First-principles data

PBE gives cubic Sc3TiN4 (space group Pm-3m) a calculated density of 4.521 g/cm3, a mean nearest-neighbor separation of 2.221 angstrom, a lattice parameter a of 4.443 angstrom, a mean bond length at the Sc site for 6-fold coordination of 2.221 angstrom and a mean bond length at the Ti site for 6-fold coordination of 2.221 angstrom. In experiments on CaHfO3 (Pnma), a = 5.733, b = 7.98, c = 5.57 Å (powder, X-ray diffraction, on the paper's own axes). LDA predicts that orthorhombic calcium hafnate has a calculated density of 7.279 g/cm3, a mean nearest-neighbor separation of 2.103 angstrom, a lattice parameter a of 5.662 angstrom, a unit-cell parameter b of 7.849 angstrom, a cell length c of 5.473 angstrom and a mean bond length at the Hf site for 6-fold coordination of 2.058 angstrom. PBE gives monoclinic Al2Ga4P3As3 (space group Cm) a calculated density of 4.054 g/cm3, a mean nearest-neighbor separation of 2.413 angstrom, a lattice parameter a of 6.864 angstrom, a unit-cell parameter b of 11.89 angstrom, a cell length c of 6.530 angstrom and a conventional unit cell angle β of 90.00 deg. r²SCAN+D3(BJ) predicts that orthorhombic Mo3VS8 (space group Pmm2) has a calculated density of 4.678 g/cm3, a mean nearest-neighbor separation of 2.376 angstrom, a lattice parameter a of 3.169 angstrom, a unit-cell parameter b of 12.12 angstrom, a cell length c of 5.499 angstrom and a mean bond length at the Mo site for 6-fold coordination of 2.396 angstrom. PBE+D3(BJ) predicts that monoclinic TaNbWSe2S4 (space group Cm) has a calculated density of 7.218 g/cm3, a mean nearest-neighbor separation of 2.463 angstrom, a lattice parameter a of 15.54 angstrom, a unit-cell parameter b of 3.294 angstrom, a cell length c of 7.126 angstrom and a conventional unit cell angle β of 110.2 deg. PBEsol gives Hf3Co2RuB3 (space group Amm2) a calculated density of 12.21 g/cm3, a mean nearest-neighbor separation of 2.318 angstrom, a lattice parameter a of 3.244 angstrom, a unit-cell parameter b of 10.60 angstrom, a cell length c of 6.222 angstrom and a mean bond length at the Ru site for 12-fold coordination of 2.578 angstrom. r2SCAN gives monoclinic Al2In2P2AsSb (space group Pm) a calculated density of 4.373 g/cm3, a mean nearest-neighbor separation of 2.484 angstrom, a lattice parameter a of 7.229 angstrom, a unit-cell parameter b of 4.179 angstrom, a cell length c of 7.241 angstrom and a conventional unit cell angle β of 109.7 deg. PBE gives tetragonal lanthanum titanium trioxide (LaTiO3) (space group I4/mcm) a calculated density of 6.292 g/cm3, a mean nearest-neighbor separation of 2.113 angstrom, a lattice parameter a of 5.553 angstrom, a cell length c of 8.036 angstrom and a mean bond length at the Ti site for 6-fold coordination of 2.007 angstrom. r2SCAN predicts that monoclinic Cd6SeSTe4 (space group Cm) has a calculated density of 5.538 g/cm3, a mean nearest-neighbor separation of 2.699 angstrom, a lattice parameter a of 19.58 angstrom, a unit-cell parameter b of 4.513 angstrom, a cell length c of 9.039 angstrom and a conventional unit cell angle β of 103.3 deg. PBE predicts that cubic Al4Sb3As (space group P-43m) has a calculated density of 4.014 g/cm3, a mean nearest-neighbor separation of 2.591 angstrom, a lattice parameter a of 6.098 angstrom, a mean bond length at the As site for 4-fold coordination of 2.541 angstrom and a mean bond length at the Sb site for 4-fold coordination of 2.675 angstrom. Measurements on In (I4/mmm) find a density of 7.31 g/cm³ (face-centred tetragonal, 293 K). PBE predicts that face-centered tetragonal indium has a calculated density of 6.950 g/cm3, a mean nearest-neighbor separation of 3.330 angstrom and a mean bond length at the In site for 12-fold coordination of 3.395 angstrom. r2SCAN predicts that orthorhombic Ba2SrHf3O9 (space group Cmmm) has a calculated density of 8.102 g/cm3, a mean nearest-neighbor separation of 2.237 angstrom, a lattice parameter a of 5.864 angstrom, a unit-cell parameter b of 17.57 angstrom, a cell length c of 4.144 angstrom and a mean bond length at the Hf site for 6-fold coordination of 2.072 angstrom.